Calculated properties

Within HSE06+BSE, rhombohedral Al<sub>2</sub>O<sub>3</sub> (R3m) (+3% biaxial strain in (0001), no Poisson relaxation) is found to have an index of refraction n at a wavelength of 589 nm accounting for electron-hole attraction of 1.871. In experiments on unstrained Al2O3 (phase not stated), the refractive index is 1.75 (293 K).
trigonal BeZn<sub>2</sub>Se<sub>3</sub> (P3m1) (pressurized to 1 GPa) was studied in G0W0+BSE, where its index of refraction n at a wavelength of 589 nm accounting for electron-hole attraction equals 2.590. Experimentally, BeZn2Se3 (alloy, F-43m) at ambient pressure has a refractive index of 2.4187 (ellipsometry in the visible).
Within HSE06+BSE, tetragonal BeZnTe<sub>2</sub> (P-4m2) (uniaxial [001] strain of -0.75%) is found to have an index of refraction n at a wavelength of 589 nm accounting for electron-hole attraction of 3.153.
Within HSE06+BSE, orthorhombic BaPbZr<sub>2</sub>O<sub>6</sub> (Imm2) is found to have an index of refraction n at a wavelength of 589 nm accounting for electron-hole attraction of 2.409.
Within HSE06+BSE, perovskite BiInO<sub>3</sub> (Pna2<sub>1</sub>) ((010) in-plane biaxial strain of +1.5%) is found to have an index of refraction n at a wavelength of 589 nm accounting for electron-hole attraction of 2.542.
Mg3ZnO4 (P4/mmm) (-4.5% uniaxial strain along [100]) was studied in HSE06+BSE, where its index of refraction n at a wavelength of 589 nm accounting for electron-hole attraction equals 1.931.
Within HSE06+BSE, trigonal KInO<sub>2</sub> (P-3m1) is found to have an index of refraction n at a wavelength of 589 nm accounting for electron-hole attraction of 2.035.
orthorhombic Mg<sub>2</sub>SiO<sub>4</sub> (Cmc2<sub>1</sub>) ((001) in-plane biaxial strain of +1.2%) was studied in HSE06+BSE, where its index of refraction n at a wavelength of 589 nm accounting for electron-hole attraction equals 1.807. In the lab, unstrained Mg2SiO4 (olivine) shows a refractive index of 1.651 (at 589 nm, mean index).
tetragonal ScInN<sub>2</sub> (P-4m2) (under uniaxial strain of +1.5% in the [001] direction, other dimensions fixed) was studied in HSE06+BSE, where its index of refraction n at a wavelength of 589 nm accounting for electron-hole attraction equals 2.840.
Within HSE06+BSE, Mg4AsPN6 (Cm) is found to have an index of refraction n at a wavelength of 589 nm accounting for electron-hole attraction of 2.159.
tetragonal MgS (P4<sub>2</sub>/mnm) was studied in HSE06+BSE, where its index of refraction n at a wavelength of 589 nm accounting for electron-hole attraction equals 2.235. In experiments on MgS (Fm-3m), the refractive index is 2.271 (at 589 nm, 298 K).
Within HSE06+BSE, MgLa2SiO6 (I4/m) is found to have an index of refraction n at a wavelength of 589 nm accounting for electron-hole attraction of 2.134.
Within HSE06+BSE, MgSe (P42/mnm) is found to have an index of refraction n at a wavelength of 589 nm accounting for electron-hole attraction of 2.413. In the lab, MgSe (phase not stated) shows a refractive index of 2.42 (at 589 nm).
Within HSE06+BSE, cubic AlN (F-43m) (pressurized to 6 GPa) is found to have an index of refraction n at a wavelength of 589 nm accounting for electron-hole attraction of 2.250. When AlN (wurtzite, P63mc) at ambient pressure is measured, the refractive index is 2.2 (300 K).
Within HSE06+BSE, InSCl (P21/m) is found to have an index of refraction n at a wavelength of 589 nm accounting for electron-hole attraction of 2.234.
Within HSE06+BSE, tetragonal PbBiO<sub>2</sub>Br (I4mm) is found to have an index of refraction n at a wavelength of 589 nm accounting for electron-hole attraction of 2.745.